Simulation summary

rev-vdW-DF2 run on orthorhombic BaAu₂Bi₄ [Cmmm, No. 65] finished: average DOS within approximately ±0.2 eV of the Fermi level = 0.502 states/eV per atom
PBEsol run on trigonal Sn₃SeTe₂ [P3̄m1, No. 164], under uniaxial strain of +0.5% in the [0001] direction finished: strain energy per atom = 0.103 meV atom⁻¹, uniaxial tensile stress (negative in compression) = 0.232 GPa
rVV10 run on hexagonal Fe₃GeTe₂ [P6₃/mmc, No. 194] finished: B0 = 52 GPa
TASK run on cubic Ba₂CdSeO₆ [Fm3̄m, No. 225] (remark: doubtful) finished: directionally averaged hole effective mass (harmonic mean) = 1.592 m_0
HSE06+BSE run on ScAl3N4 [P-43m] finished: binding energy of the lowest Q = 0 exciton = 0.476 eV, index of refraction at 589 nm (excitons included) = 2.302
BEEF-vdW run on tetragonal CoCuIn [I4mm, No. 107] finished: B0 = 117 GPa
r2SCAN run on CuGa3 [Cmmm] (remark: doubtful: it relaxed to a cell whose proportions differ from the given one's by over 8%) finished: average DOS within approximately ±0.2 eV of the Fermi level = 0.320 states/eV per atom, average Fermi velocity = 11.58 10⁵ m/s
r2SCAN run on tetragonal GeS₂ [I4̄2d, No. 122], +2% (100) biaxial strain finished: electron effective mass m* = 0.93 m_0
PBEsol run on rhombohedral La₂PdCuO₆ [R3̄, No. 148], +3% (0001) biaxial strain finished: theoretical energy gap = 0.00 eV
rev-vdW-DF2 run on triclinic PbSnTe₂ [P1̄, No. 2], atomic ordering with P1̄ symmetry finished: theoretical energy gap = 0.26 eV
r2SCAN run on tetragonal CaCdO₂ [P4/mmm, No. 123] finished: theoretical smallest direct gap = 1.757 eV [experimental value: Cd0.5Ca0.5O (alloy, Fm-3m): optical gap = 2.83 eV]
r2SCAN run on monoclinic Ag₂InSeS₂ [Cc, No. 9] finished: average DOS within approximately ±0.4 eV of the Fermi level = 0.481 states/eV per atom
SevenNet-l3i5 (machine-learned potential) run on trigonal Nb₂Ti₃Mo₄ [P3̄m1, No. 164] finished: single-crystal elastic constant C44 = 41.34 GPa, isotropic Poisson ratio (VRH) = 0.399, longitudinal sound speed in the polycrystalline material = 5.244 km/s, speed of sound (shear waves, polycrystal) = 2.152 km/s, Debye temperature from elastic constants = 283.7 K
GFN1-xTB (tight binding) run on NbSe2 [P63/mmc], +1.5% uniaxial strain along [1-100] finished: average DOS within approximately ±0.4 eV of the Fermi level = 1.007 states/eV per atom, strain energy per atom = 0.856 meV atom⁻¹, uniaxial tensile stress (negative in compression) = 0.946 GPa
r2SCAN run on Au6InSn [Fmmm] finished: theoretical energy gap = 0.00 eV
HSE06 run on tetragonal HfNi₈ [I4/mmm, No. 139] finished: theoretical energy gap = 0.00 eV